Relaxed structures from a DFT study of Ce on Mg's site in MgF2 (P42/mnm)

They can include metastable forms and reference structures, such as a clean host or a free molecule. Learned potentials proposed many of the starting structures, and made any amorphous part.

A periodic cell (CeF52Mg25, charge +2), relaxed in r2SCAN with forces of up to 0.14 eV/Å left:
78
Lattice="9.2388 0 -3.0447 0 4.6194 -9.1341 4.6194 9.2388 0" pbc="T T T"
F 10.191 8.303 -10.659
F 8.356 5.503 -10.568
Mg 6.868 6.982 -10.637
F 8.354 10.078 -10.602
Mg 11.421 11.455 -10.586
F 10.087 12.903 -10.629
F 10.642 6.023 -9.167
Mg 4.621 9.307 -9.159
F 12.419 12.492 -9.165
Mg 4.619 4.656 -9.132
F 6.023 6.027 -9.14
F 1.524 6.118 -9.137
F 7.866 7.787 -9.143
F 3.271 7.887 -9.139
Mg 9.287 9.138 -9.108
F 10.614 10.589 -9.075
F 5.904 10.878 -9.142
F 7.632 12.611 -9.141
Ce 4.795 13.693 -9.133
Mg 9.219 4.641 -8.921
F 5.564 8.397 -7.678
F 12.964 10.214 -7.71
F 5.48 3.691 -7.634
F 3.708 5.556 -7.614
Mg 6.92 6.949 -7.601
Mg 2.437 7.038 -7.554
F 10.168 8.285 -7.58
F 8.36 10.096 -7.646
F 3.702 10.195 -7.632
Mg 7.058 11.471 -7.556
Mg 11.525 11.566 -7.606
F 8.291 5.525 -7.515
F 0.978 3.634 -7.31
Mg 4.66 9.271 -6.153
F 3.266 3.209 -6.077
F 7.826 3.193 -6.07
Mg 4.63 4.637 -6.091
F 6.008 6.035 -6.106
F 10.619 5.965 -6.141
F 7.852 7.842 -6.094
Mg 9.258 9.216 -6.077
F 6.083 10.615 -6.088
F 10.653 10.617 -6.082
Mg 9.215 4.582 -6.026
F 3.257 7.891 -6.042
F 12.976 10.126 -4.657
Mg 2.34 2.302 -4.561
Mg 6.861 2.343 -4.574
F 5.537 3.74 -4.561
F 3.721 5.561 -4.586
Mg 11.424 6.831 -4.627
Mg 2.325 6.922 -4.565
Mg 6.949 6.922 -4.598
F 5.556 8.336 -4.646
F 10.159 8.309 -4.554
F 8.363 10.154 -4.557
F 0.902 3.667 -4.491
F 10.177 3.691 -4.542
F 8.326 5.493 -4.527
Mg 4.602 9.267 -3.261
F 3.268 3.263 -3.094
Mg 4.627 4.68 -3.074
F 6.062 6.008 -3.063
F 7.885 7.81 -3.064
F 6.089 1.344 -3.026
F 1.42 1.397 -3.006
F 7.888 3.118 -3.037
Mg 9.237 4.568 -3.028
F 10.605 5.981 -3.035
F 12.331 7.763 -3.034
F 3.214 7.853 -3.013
Mg 9.242 9.23 -3.046
F 5.603 8.261 -1.825
Mg 2.431 2.425 -1.585
Mg 7.048 6.842 -1.59
F 3.73 0.946 -1.533
F 5.548 3.792 -1.532
F 3.697 5.575 -1.539

A periodic cell (CeF52Mg25, atomic moments summing to 1.6 μB), relaxed in r2SCAN with forces of up to 0.37 eV/Å left:
78
Lattice="9.2388 0 -3.0447 0 4.6194 -9.1341 4.6194 9.2388 0" pbc="T T T"
Mg 6.886 6.942 -10.622
F 10.154 8.306 -10.628
F 8.333 10.103 -10.636
Mg 11.44 11.454 -10.605
F 10.114 12.92 -10.627
F 8.234 5.588 -10.269
Mg 4.662 9.299 -9.157
Mg 4.602 4.647 -9.13
F 10.663 6.045 -9.124
F 5.94 6.075 -9.101
F 1.657 6.186 -9.134
F 3.299 7.933 -9.132
F 7.787 7.878 -9.105
Mg 9.222 9.194 -9.11
F 10.594 10.595 -9.09
F 6.025 10.698 -9.146
F 12.414 12.441 -9.133
F 7.804 12.504 -9.142
Mg 9.232 4.617 -8.953
F 12.953 10.183 -7.717
F 5.507 3.721 -7.633
F 3.723 5.554 -7.582
Mg 6.914 6.937 -7.6
Mg 11.547 6.93 -7.607
Mg 2.415 7.024 -7.564
F 10.14 8.313 -7.592
F 5.543 8.363 -7.637
F 8.32 10.136 -7.619
F 3.706 10.169 -7.627
Mg 6.973 11.55 -7.582
Mg 11.519 11.556 -7.614
F 8.31 5.544 -7.511
F 0.993 3.648 -7.22
Mg 4.652 9.27 -6.152
F 3.293 3.188 -6.057
F 7.765 3.268 -6.109
Mg 4.631 4.625 -6.091
F 6.019 6.018 -6.089
F 10.615 5.969 -6.127
F 7.845 7.837 -6.091
Mg 9.219 9.242 -6.089
F 6.089 10.593 -6.069
F 10.556 10.679 -6.121
Mg 9.21 4.586 -6.039
F 3.247 7.888 -6.045
F 12.851 10.221 -4.958
F 5.556 8.315 -4.672
Mg 2.337 2.304 -4.564
Mg 6.864 2.333 -4.602
F 5.527 3.731 -4.563
F 10.16 3.684 -4.557
F 3.722 5.555 -4.579
Mg 11.439 6.824 -4.607
Mg 6.953 6.915 -4.583
F 10.143 8.307 -4.6
F 0.906 3.669 -4.465
F 8.325 5.493 -4.544
F 8.349 10.139 -4.542
Mg 4.629 9.238 -3.248
F 6.065 1.349 -3.051
F 3.264 3.263 -3.088
Mg 4.639 4.665 -3.067
F 6.08 5.975 -3.076
F 7.925 7.78 -3.081
Mg 9.262 9.21 -3.051
F 1.441 1.409 -3.031
F 7.838 3.159 -3.048
Mg 9.209 4.552 -3.025
F 10.567 5.928 -3.038
F 12.216 7.663 -3.04
F 3.206 7.817 -3.039
F 5.633 8.254 -1.905
F 3.753 0.939 -1.557
Mg 2.435 2.41 -1.564
F 5.534 3.741 -1.551
F 3.707 5.545 -1.55
Mg 6.997 6.897 -1.561
Ce 4.633 9.257 -0.045

A periodic cell (CeF52Mg25, charge -2, atomic moments summing to 1.5 μB), relaxed in r2SCAN with forces of up to 0.24 eV/Å left:
78
Lattice="9.2388 0 -3.0447 0 4.6194 -9.1341 4.6194 9.2388 0" pbc="T T T"
F 8.506 10.265 -10.815
Mg 6.896 6.917 -10.629
F 10.124 8.371 -10.61
Mg 11.351 11.461 -10.585
F 9.953 12.872 -10.504
F 8.252 5.533 -10.445
F 1.546 6.196 -9.159
Mg 4.723 9.598 -9.196
Mg 4.519 4.665 -9.093
F 5.939 6.036 -9.107
F 10.596 6.11 -9.131
F 7.886 7.704 -9.105
F 3.321 7.928 -9.12
Mg 9.015 9.313 -9.11
F 6.887 9.974 -9.138
F 12.405 12.465 -9.116
F 7.707 12.551 -9.088
Ce 4.775 13.42 -9.142
Mg 9.2 4.682 -8.986
F 10.524 10.637 -9.037
F 12.944 10.202 -7.689
F 5.508 3.747 -7.609
F 3.675 5.569 -7.559
Mg 6.867 6.952 -7.606
Mg 11.505 6.955 -7.623
Mg 2.352 7.063 -7.609
F 10.1 8.348 -7.643
F 5.496 8.352 -7.619
Mg 6.879 11.4 -7.647
Mg 11.509 11.563 -7.597
F 8.264 5.532 -7.517
F 3.515 10.096 -7.506
F 8.475 10.261 -7.421
F 1.149 3.719 -7.074
F 7.831 3.25 -6.105
Mg 4.604 4.615 -6.08
Mg 9.253 4.636 -6.056
F 5.995 6.027 -6.086
F 10.589 6.083 -6.109
F 3.235 7.84 -6.053
F 7.836 7.843 -6.115
Mg 4.597 9.248 -6.143
Mg 9.288 9.216 -6.056
F 10.671 10.645 -6.058
F 3.332 3.153 -6.045
F 6.058 10.561 -6.035
F 12.958 10.192 -4.79
F 5.544 8.327 -4.668
Mg 2.348 2.308 -4.604
Mg 6.958 2.311 -4.568
F 5.581 3.718 -4.588
F 10.175 3.71 -4.592
F 3.68 5.52 -4.591
F 8.311 5.476 -4.578
Mg 6.96 6.936 -4.582
Mg 11.671 6.934 -4.561
F 10.166 8.29 -4.62
F 0.936 3.757 -4.485
F 8.356 10.094 -4.524
F 3.211 7.906 -3.173
Mg 4.658 9.296 -3.205
F 1.392 1.531 -3.093
F 3.325 3.152 -3.144
Mg 4.634 4.609 -3.085
Mg 9.287 4.584 -3.071
F 6.055 5.964 -3.138
F 10.663 5.952 -3.107
F 7.974 7.732 -3.133
F 6.055 1.367 -3.049
F 7.883 3.171 -3.028
Mg 9.293 9.158 -3.027
F 11.847 8.063 -2.835
F 5.952 8.508 -2.016
F 3.458 5.263 -1.713
F 3.738 0.946 -1.556
Mg 2.436 2.429 -1.553
F 5.544 3.708 -1.582
Mg 6.877 6.795 -1.5

A periodic cell (CeF52Mg25, charge -1, atomic moments summing to 1.1 μB), relaxed in r2SCAN:
78
Lattice="9.2388 0 -3.0447 0 4.6194 -9.1341 4.6194 9.2388 0" pbc="T T T"
F 8.478 10.22 -10.766
Mg 6.89 6.922 -10.626
F 10.139 8.348 -10.612
Mg 11.404 11.465 -10.618
F 10.047 12.908 -10.578
F 8.263 5.523 -10.455
Mg 4.752 9.512 -9.166
Mg 4.559 4.657 -9.114
F 5.959 6.035 -9.11
F 10.62 6.107 -9.122
F 1.583 6.212 -9.141
F 7.878 7.734 -9.105
F 3.319 7.97 -9.141
Mg 9.092 9.275 -9.109
F 6.75 10.021 -9.12
F 10.56 10.632 -9.078
F 12.415 12.47 -9.138
F 7.7 12.575 -9.118
Ce 4.829 13.543 -9.135
Mg 9.206 4.687 -8.964
F 12.931 10.2 -7.699
F 5.5 3.734 -7.622
F 3.699 5.579 -7.577
Mg 6.875 6.949 -7.596
Mg 11.535 6.96 -7.606
Mg 2.397 7.082 -7.59
F 5.484 8.325 -7.612
F 10.131 8.342 -7.608
F 3.585 10.119 -7.555
Mg 6.91 11.423 -7.636
Mg 11.501 11.563 -7.614
F 8.261 5.532 -7.511
F 8.478 10.248 -7.478
F 1.134 3.739 -7.104
F 3.314 3.162 -6.061
F 7.807 3.235 -6.103
Mg 4.607 4.62 -6.086
F 6.002 6.02 -6.075
F 10.577 6.033 -6.135
F 7.829 7.852 -6.101
Mg 9.26 9.234 -6.06
Mg 4.615 9.261 -6.145
F 10.659 10.634 -6.07
Mg 9.212 4.606 -6.05
F 3.241 7.87 -6.028
F 6.067 10.575 -6.045
F 12.946 10.188 -4.782
F 5.53 8.33 -4.664
Mg 2.338 2.325 -4.592
Mg 6.924 2.306 -4.573
F 5.555 3.712 -4.579
F 10.17 3.712 -4.584
F 3.692 5.539 -4.583
F 8.312 5.484 -4.562
Mg 6.947 6.938 -4.569
Mg 11.474 6.858 -4.604
F 10.113 8.286 -4.6
F 0.911 3.731 -4.481
F 8.347 10.13 -4.526
Mg 4.633 9.316 -3.226
F 1.41 1.502 -3.068
F 3.279 3.229 -3.118
Mg 4.635 4.631 -3.079
Mg 9.253 4.558 -3.052
F 10.624 5.925 -3.087
F 6.057 5.962 -3.109
F 7.939 7.748 -3.088
F 6.061 1.341 -3.045
F 7.871 3.148 -3.032
F 3.218 7.859 -3.032
F 12.042 7.869 -3.022
Mg 9.248 9.19 -3.033
F 5.808 8.401 -2.032
Mg 2.438 2.441 -1.553
F 5.519 3.7 -1.58
F 3.595 5.463 -1.648
F 3.732 0.95 -1.55
Mg 6.903 6.797 -1.502

A periodic cell (CeF52Mg25, charge -1, atomic moments summing to 1.9 μB), relaxed in r2SCAN with forces of up to 0.36 eV/Å left:
78
Lattice="9.2388 0 -3.0447 0 4.6194 -9.1341 4.6194 9.2388 0" pbc="T T T"
F 8.407 10.149 -10.669
Mg 6.893 6.934 -10.627
F 10.155 8.325 -10.628
Mg 11.386 11.467 -10.584
F 9.945 12.837 -10.498
F 8.263 5.598 -10.361
F 1.59 6.166 -9.159
Mg 4.649 9.333 -9.172
Ce 4.681 13.528 -9.17
Mg 4.54 4.667 -9.101
F 5.954 6.043 -9.103
F 10.632 6.077 -9.126
F 3.298 7.902 -9.13
F 7.793 7.859 -9.105
Mg 9.205 9.205 -9.113
F 6.329 10.338 -9.143
F 10.616 10.579 -9.053
F 7.73 12.532 -9.087
F 12.413 12.468 -9.127
Mg 9.223 4.653 -8.977
F 12.973 10.204 -7.702
F 5.515 3.727 -7.624
F 3.702 5.554 -7.556
Mg 6.893 6.942 -7.601
Mg 11.541 6.929 -7.621
Mg 2.367 7.004 -7.6
F 5.487 8.318 -7.623
F 10.12 8.3 -7.612
F 3.679 10.184 -7.61
F 8.385 10.154 -7.584
Mg 6.946 11.477 -7.6
Mg 11.54 11.568 -7.598
F 8.314 5.56 -7.518
F 1.1 3.672 -7.128
F 3.35 3.131 -6.07
F 7.812 3.279 -6.11
Mg 4.636 4.606 -6.085
F 6.019 6.013 -6.082
F 10.65 6.034 -6.086
F 7.826 7.844 -6.105
F 3.221 7.878 -6.079
Mg 9.241 9.236 -6.086
Mg 4.622 9.256 -6.144
F 6.087 10.559 -6.071
F 10.614 10.668 -6.1
Mg 9.263 4.63 -6.039
F 12.934 10.238 -4.866
F 5.551 8.32 -4.673
F 10.136 8.296 -4.658
Mg 2.349 2.313 -4.598
Mg 6.931 2.322 -4.588
F 5.569 3.725 -4.567
F 10.173 3.704 -4.565
F 3.709 5.523 -4.596
F 8.316 5.479 -4.553
Mg 6.955 6.927 -4.572
Mg 11.617 6.958 -4.562
F 0.937 3.74 -4.482
F 8.356 10.113 -4.528
F 3.228 7.882 -3.172
Mg 4.663 9.271 -3.206
F 6.073 1.36 -3.05
F 1.406 1.507 -3.103
F 3.284 3.218 -3.114
Mg 4.637 4.633 -3.075
F 10.646 5.925 -3.059
F 6.055 5.988 -3.071
F 8.003 7.704 -3.11
F 7.864 3.17 -3.03
Mg 9.253 4.576 -3.041
Mg 9.317 9.155 -3.038
F 11.812 8.047 -2.855
F 5.922 8.476 -1.988
F 3.758 0.944 -1.571
Mg 2.404 2.382 -1.575
F 5.521 3.694 -1.568
F 3.625 5.413 -1.598
Mg 6.969 6.891 -1.538

A periodic cell (CeF52Mg25, charge +1, atomic moments summing to 0.9 μB), relaxed in r2SCAN:
78
Lattice="9.2388 0 -3.0447 0 4.6194 -9.1341 4.6194 9.2388 0" pbc="T T T"
Mg 6.854 6.975 -10.605
F 10.167 8.304 -10.637
F 8.316 10.081 -10.634
Mg 11.431 11.444 -10.613
F 10.11 12.912 -10.63
F 8.251 5.589 -10.356
F 10.654 6.031 -9.151
Mg 4.646 9.31 -9.153
F 12.426 12.455 -9.161
Mg 4.606 4.644 -9.131
F 5.96 6.063 -9.107
F 1.609 6.171 -9.139
F 3.298 7.915 -9.139
F 7.803 7.859 -9.112
Mg 9.241 9.178 -9.111
F 10.597 10.596 -9.093
F 5.962 10.785 -9.139
F 7.745 12.538 -9.143
Mg 9.239 4.615 -8.945
F 12.959 10.189 -7.698
F 5.499 3.708 -7.635
F 3.716 5.551 -7.597
Mg 6.915 6.941 -7.594
Mg 2.432 7.031 -7.569
F 10.147 8.302 -7.594
F 5.554 8.382 -7.648
F 8.327 10.121 -7.629
F 3.698 10.169 -7.623
Mg 7.005 11.522 -7.572
Mg 11.524 11.557 -7.622
F 8.306 5.532 -7.527
F 0.975 3.658 -7.336
F 3.275 3.202 -6.065
F 7.781 3.249 -6.106
Mg 4.63 4.629 -6.094
F 6.014 6.023 -6.092
F 10.611 5.97 -6.134
F 7.851 7.832 -6.086
Mg 9.232 9.229 -6.089
Mg 4.653 9.271 -6.143
F 6.077 10.615 -6.077
F 10.581 10.661 -6.119
Mg 9.21 4.586 -6.037
F 3.251 7.886 -6.046
F 12.876 10.208 -4.873
F 5.561 8.325 -4.654
Mg 2.34 2.298 -4.56
Mg 6.85 2.341 -4.616
F 10.164 3.683 -4.557
F 3.714 5.556 -4.589
Mg 11.434 6.825 -4.611
Mg 2.31 6.929 -4.569
Mg 6.949 6.915 -4.584
F 10.15 8.306 -4.584
F 0.905 3.665 -4.481
F 5.533 3.74 -4.548
F 8.307 5.471 -4.529
F 8.367 10.15 -4.545
Mg 4.629 9.236 -3.236
F 3.266 3.261 -3.09
Mg 4.617 4.685 -3.07
F 6.052 6.008 -3.066
F 7.897 7.799 -3.07
Ce 9.219 0.027 -3.045
F 6.133 1.31 -3.039
F 1.441 1.398 -3.02
F 7.911 3.054 -3.042
Mg 9.219 4.545 -3.027
F 10.565 5.942 -3.042
F 12.267 7.678 -3.043
F 3.211 7.823 -3.031
Mg 9.259 9.211 -3.05
F 5.599 8.278 -1.796
F 3.762 0.947 -1.554
Mg 2.437 2.411 -1.569
F 5.543 3.776 -1.553
Mg 7.001 6.888 -1.569
F 3.693 5.549 -1.542

A periodic cell (CeF52Mg25, charge +2), relaxed in HSE06 with forces of up to 0.22 eV/Å left:
78
Lattice="9.2388 0 -3.0447 0 4.6194 -9.1341 4.6194 9.2388 0" pbc="T T T"
F 10.19 8.3 -10.66
F 8.365 5.496 -10.59
Mg 6.865 6.986 -10.639
F 8.356 10.076 -10.601
Mg 11.419 11.453 -10.584
F 10.09 12.904 -10.63
F 10.64 6.025 -9.165
Mg 4.618 9.306 -9.159
F 12.42 12.493 -9.168
Mg 4.62 4.655 -9.133
F 6.026 6.028 -9.143
F 1.51 6.099 -9.136
F 7.866 7.783 -9.145
F 3.265 7.883 -9.139
Mg 9.287 9.135 -9.108
F 10.612 10.591 -9.075
F 5.899 10.884 -9.142
F 7.638 12.605 -9.141
Ce 4.8 13.684 -9.131
Mg 9.218 4.643 -8.918
F 5.563 8.401 -7.68
F 12.963 10.214 -7.709
F 5.48 3.693 -7.634
F 3.705 5.554 -7.616
Mg 2.437 7.036 -7.552
Mg 6.918 6.951 -7.602
F 10.168 8.286 -7.58
F 8.361 10.094 -7.646
F 3.702 10.197 -7.633
Mg 7.062 11.469 -7.559
Mg 11.524 11.568 -7.607
F 8.289 5.524 -7.516
F 0.976 3.645 -7.324
Mg 4.66 9.273 -6.154
F 3.265 3.206 -6.079
F 7.826 3.189 -6.069
Mg 4.629 4.638 -6.093
F 6.008 6.037 -6.106
F 10.619 5.967 -6.14
F 7.851 7.841 -6.094
Mg 9.259 9.215 -6.076
F 6.082 10.621 -6.091
F 10.657 10.618 -6.08
Mg 9.214 4.581 -6.026
F 3.257 7.891 -6.044
Mg 2.34 2.302 -4.56
Mg 6.857 2.346 -4.573
F 5.534 3.742 -4.56
F 3.722 5.561 -4.586
Mg 11.422 6.83 -4.629
Mg 2.326 6.923 -4.564
Mg 6.949 6.922 -4.598
F 5.555 8.338 -4.646
F 10.162 8.31 -4.552
F 12.985 10.119 -4.635
F 8.363 10.152 -4.557
F 0.901 3.668 -4.491
F 10.174 3.687 -4.541
F 8.327 5.492 -4.526
Mg 4.602 9.27 -3.263
F 3.267 3.263 -3.092
Mg 4.626 4.683 -3.072
F 6.063 6.013 -3.059
F 7.884 7.808 -3.062
F 6.091 1.344 -3.026
F 1.418 1.399 -3.006
F 7.888 3.117 -3.038
Mg 9.237 4.568 -3.028
F 10.607 5.982 -3.035
F 12.344 7.771 -3.035
F 3.216 7.855 -3.01
Mg 9.24 9.231 -3.046
F 5.603 8.271 -1.811
Mg 2.43 2.423 -1.586
Mg 7.054 6.84 -1.586
F 3.727 0.944 -1.532
F 5.547 3.796 -1.531
F 3.697 5.576 -1.537

A periodic cell (CeF52Mg25, charge +1, net moment 1 μB), relaxed in HSE06:
78
Lattice="9.2388 0 -3.0447 0 4.6194 -9.1341 4.6194 9.2388 0" pbc="T T T"
Mg 6.852 6.976 -10.607
F 10.165 8.302 -10.638
F 8.317 10.08 -10.634
Mg 11.431 11.443 -10.612
F 10.11 12.912 -10.631
F 8.254 5.587 -10.362
F 10.654 6.03 -9.15
Mg 4.646 9.31 -9.153
F 12.425 12.455 -9.16
Mg 4.607 4.643 -9.132
F 5.962 6.064 -9.109
F 1.604 6.166 -9.138
F 3.296 7.914 -9.139
F 7.802 7.855 -9.114
Mg 9.241 9.176 -9.112
F 10.596 10.597 -9.095
F 5.964 10.784 -9.139
F 7.745 12.537 -9.143
Mg 9.24 4.613 -8.943
F 12.959 10.188 -7.699
F 5.498 3.709 -7.634
F 3.715 5.55 -7.599
Mg 6.914 6.941 -7.594
Mg 2.432 7.031 -7.568
F 10.145 8.303 -7.594
F 5.554 8.383 -7.649
F 8.329 10.12 -7.63
F 3.7 10.17 -7.624
Mg 7.007 11.52 -7.573
Mg 11.523 11.558 -7.624
F 8.306 5.531 -7.527
F 0.971 3.659 -7.345
F 3.271 3.2 -6.066
F 7.78 3.246 -6.106
Mg 4.627 4.63 -6.094
F 6.016 6.023 -6.092
F 10.611 5.971 -6.132
F 7.85 7.831 -6.086
Mg 9.234 9.228 -6.088
Mg 4.654 9.272 -6.145
F 6.078 10.617 -6.077
F 10.584 10.663 -6.118
Mg 9.209 4.585 -6.036
F 3.251 7.886 -6.048
F 12.879 10.208 -4.866
F 5.561 8.326 -4.654
Mg 2.34 2.298 -4.559
Mg 6.848 2.344 -4.615
F 10.163 3.682 -4.556
F 3.715 5.556 -4.588
Mg 11.434 6.825 -4.613
Mg 2.31 6.929 -4.569
Mg 6.95 6.915 -4.584
F 10.151 8.308 -4.582
F 0.905 3.666 -4.48
F 5.531 3.741 -4.548
F 8.308 5.469 -4.528
F 8.368 10.149 -4.546
Mg 4.629 9.236 -3.237
F 3.266 3.261 -3.088
Mg 4.617 4.687 -3.07
F 6.053 6.011 -3.064
F 7.896 7.798 -3.068
Ce 9.218 0.028 -3.045
F 6.133 1.311 -3.04
F 1.442 1.398 -3.021
F 7.91 3.056 -3.042
Mg 9.219 4.546 -3.027
F 10.567 5.944 -3.042
F 12.271 7.682 -3.043
F 3.21 7.824 -3.032
Mg 9.258 9.212 -3.05
F 5.595 8.28 -1.788
F 3.762 0.947 -1.553
Mg 2.437 2.411 -1.57
F 5.542 3.777 -1.553
Mg 7.003 6.887 -1.567
F 3.695 5.551 -1.541

A periodic cell (CeF52Mg25, net moment 2 μB), relaxed in HSE06 with forces of up to 0.19 eV/Å left:
78
Lattice="9.2388 0 -3.0447 0 4.6194 -9.1341 4.6194 9.2388 0" pbc="T T T"
Mg 6.888 6.941 -10.629
F 10.149 8.309 -10.63
F 8.339 10.12 -10.635
Mg 11.442 11.457 -10.611
F 10.122 12.928 -10.634
F 8.24 5.588 -10.265
Mg 4.66 9.291 -9.159
Mg 4.608 4.644 -9.131
F 10.664 6.046 -9.129
F 5.943 6.073 -9.104
F 1.634 6.181 -9.139
F 3.288 7.928 -9.136
F 7.785 7.881 -9.108
Mg 9.218 9.2 -9.11
F 10.6 10.597 -9.095
F 6.049 10.66 -9.143
F 12.415 12.44 -9.135
F 7.831 12.485 -9.14
Mg 9.232 4.618 -8.942
F 12.954 10.183 -7.719
F 5.516 3.724 -7.632
F 3.718 5.55 -7.587
Mg 6.913 6.936 -7.603
Mg 2.412 7.024 -7.569
F 10.138 8.311 -7.596
F 5.533 8.353 -7.636
F 8.327 10.137 -7.614
F 3.711 10.173 -7.633
Mg 6.973 11.547 -7.591
Mg 11.521 11.554 -7.61
F 8.311 5.54 -7.506
F 0.992 3.649 -7.214
Mg 4.651 9.272 -6.152
F 3.295 3.185 -6.063
F 7.775 3.26 -6.104
Mg 4.635 4.621 -6.092
F 6.02 6.02 -6.089
F 10.62 5.97 -6.127
F 7.842 7.838 -6.093
F 3.243 7.889 -6.055
Mg 9.223 9.239 -6.09
F 6.088 10.594 -6.075
F 10.569 10.671 -6.117
Mg 9.211 4.586 -6.03
F 12.869 10.208 -4.956
F 5.552 8.316 -4.674
Mg 2.338 2.304 -4.572
Mg 6.882 2.317 -4.59
F 5.533 3.725 -4.568
F 3.725 5.55 -4.582
Mg 11.447 6.83 -4.61
Mg 2.312 6.93 -4.568
Mg 6.95 6.92 -4.581
F 10.143 8.308 -4.596
F 0.905 3.674 -4.46
F 10.153 3.685 -4.55
F 8.331 5.503 -4.545
F 8.345 10.134 -4.548
Mg 4.629 9.24 -3.246
F 3.261 3.261 -3.089
Mg 4.644 4.658 -3.07
F 6.077 5.98 -3.073
F 7.915 7.787 -3.076
Mg 9.255 9.214 -3.05
F 1.446 1.415 -3.041
F 6.032 1.373 -3.045
F 7.814 3.197 -3.042
Mg 9.206 4.565 -3.022
F 10.575 5.931 -3.042
F 12.231 7.677 -3.047
F 3.2 7.815 -3.049
F 5.619 8.266 -1.908
Mg 2.427 2.406 -1.569
F 3.714 5.548 -1.551
Mg 6.981 6.91 -1.552
F 3.74 0.93 -1.549
F 5.526 3.734 -1.547
Ce 4.621 9.236 0

A periodic cell (CeF52Mg25, charge -1, net moment 1 μB), relaxed in HSE06 with forces of up to 0.11 eV/Å left:
78
Lattice="9.2388 0 -3.0447 0 4.6194 -9.1341 4.6194 9.2388 0" pbc="T T T"
F 8.488 10.223 -10.77
Mg 6.885 6.925 -10.625
F 10.141 8.343 -10.619
Mg 11.403 11.467 -10.62
F 10.065 12.919 -10.585
F 8.258 5.506 -10.472
Mg 4.764 9.549 -9.167
Mg 4.57 4.654 -9.114
F 5.967 6.035 -9.108
F 10.614 6.12 -9.12
F 1.601 6.161 -9.142
F 7.899 7.706 -9.105
F 3.305 7.969 -9.144
Mg 9.089 9.274 -9.108
F 6.78 9.964 -9.127
F 10.56 10.636 -9.079
F 7.758 12.544 -9.118
F 12.416 12.467 -9.138
Ce 4.81 13.542 -9.133
Mg 9.202 4.698 -8.964
F 12.927 10.197 -7.696
Mg 6.891 11.414 -7.662
F 5.516 3.743 -7.614
F 3.711 5.584 -7.578
Mg 6.871 6.951 -7.59
Mg 11.532 6.962 -7.609
Mg 2.402 7.078 -7.596
F 5.479 8.324 -7.607
F 10.131 8.348 -7.605
F 3.577 10.118 -7.552
Mg 11.501 11.564 -7.611
F 8.256 5.526 -7.504
F 8.478 10.25 -7.474
F 1.12 3.779 -7.138
F 3.304 3.17 -6.067
F 7.816 3.222 -6.094
Mg 4.603 4.62 -6.086
F 6.002 6.024 -6.066
F 10.576 6.033 -6.136
F 7.825 7.854 -6.098
Mg 9.257 9.237 -6.059
Mg 4.612 9.26 -6.145
F 6.052 10.588 -6.055
F 10.662 10.635 -6.066
Mg 9.215 4.6 -6.046
F 3.238 7.869 -6.031
F 12.938 10.167 -4.766
F 5.529 8.338 -4.657
Mg 2.335 2.33 -4.603
Mg 6.921 2.305 -4.569
F 5.554 3.713 -4.579
F 10.167 3.703 -4.575
F 3.69 5.541 -4.584
F 8.314 5.483 -4.56
Mg 6.946 6.941 -4.561
Mg 11.471 6.859 -4.609
F 10.11 8.286 -4.601
F 0.905 3.738 -4.489
F 8.344 10.133 -4.526
Mg 4.632 9.321 -3.223
F 1.405 1.513 -3.076
F 3.271 3.23 -3.121
Mg 4.63 4.63 -3.081
Mg 9.256 4.562 -3.051
F 10.63 5.93 -3.09
F 6.046 5.97 -3.1
F 7.927 7.756 -3.083
F 6.065 1.341 -3.047
F 7.87 3.148 -3.029
F 3.218 7.854 -3.035
F 12.063 7.88 -3.029
Mg 9.245 9.187 -3.033
F 5.79 8.436 -1.993
F 3.591 5.465 -1.652
F 3.745 0.954 -1.552
Mg 2.442 2.434 -1.552
F 5.512 3.697 -1.589
Mg 6.889 6.79 -1.479

A periodic cell (CeF52Mg25, charge -2, net moment 2 μB), relaxed in HSE06 with forces of up to 0.12 eV/Å left:
78
Lattice="9.2388 0 -3.0447 0 4.6194 -9.1341 4.6194 9.2388 0" pbc="T T T"
F 8.519 10.275 -10.813
Mg 6.899 6.921 -10.631
F 10.123 8.369 -10.616
Mg 11.34 11.453 -10.572
F 8.274 5.541 -10.464
F 9.918 12.847 -10.495
F 1.54 6.173 -9.175
Mg 4.706 9.623 -9.203
Ce 4.759 13.434 -9.159
Mg 4.516 4.662 -9.092
F 5.951 6.024 -9.11
F 10.601 6.085 -9.147
F 7.882 7.705 -9.106
F 3.303 7.931 -9.127
Mg 9.013 9.313 -9.107
F 6.9 9.983 -9.135
F 12.385 12.472 -9.098
F 7.695 12.553 -9.066
Mg 9.188 4.673 -8.987
F 10.53 10.625 -9.023
F 10.088 8.336 -7.65
F 12.954 10.202 -7.682
F 5.502 3.743 -7.602
F 3.678 5.571 -7.566
Mg 11.494 6.94 -7.64
Mg 6.862 6.954 -7.606
Mg 2.341 7.053 -7.626
F 5.492 8.354 -7.625
Mg 6.88 11.386 -7.646
Mg 11.513 11.56 -7.585
F 8.267 5.535 -7.518
F 3.527 10.111 -7.498
F 8.482 10.255 -7.41
F 1.082 3.665 -7.097
F 3.306 3.161 -6.057
F 7.831 3.257 -6.103
Mg 4.596 4.614 -6.084
Mg 9.262 4.644 -6.055
F 5.991 6.029 -6.086
F 10.593 6.09 -6.11
F 3.225 7.833 -6.071
F 7.838 7.836 -6.113
Mg 4.594 9.237 -6.138
Mg 9.299 9.204 -6.051
F 10.678 10.643 -6.051
F 6.062 10.546 -6.041
F 12.968 10.213 -4.779
F 5.546 8.326 -4.661
Mg 2.346 2.298 -4.608
Mg 6.963 2.321 -4.565
F 5.579 3.721 -4.593
F 10.177 3.712 -4.591
F 3.678 5.512 -4.596
F 8.313 5.477 -4.578
Mg 6.958 6.935 -4.58
Mg 11.725 6.966 -4.564
F 10.193 8.299 -4.61
F 0.935 3.76 -4.489
F 8.363 10.089 -4.526
F 3.203 7.91 -3.23
Mg 4.654 9.278 -3.183
F 1.391 1.53 -3.101
F 3.325 3.146 -3.149
Mg 4.637 4.605 -3.088
Mg 9.3 4.599 -3.073
F 6.05 5.971 -3.13
F 10.687 5.966 -3.112
F 7.976 7.733 -3.143
F 6.057 1.376 -3.047
F 7.882 3.186 -3.026
Mg 9.299 9.154 -3.025
F 11.856 8.101 -2.758
F 5.974 8.53 -1.983
F 3.464 5.263 -1.724
F 3.751 0.952 -1.555
Mg 2.432 2.42 -1.561
F 5.545 3.711 -1.58
Mg 6.873 6.8 -1.494
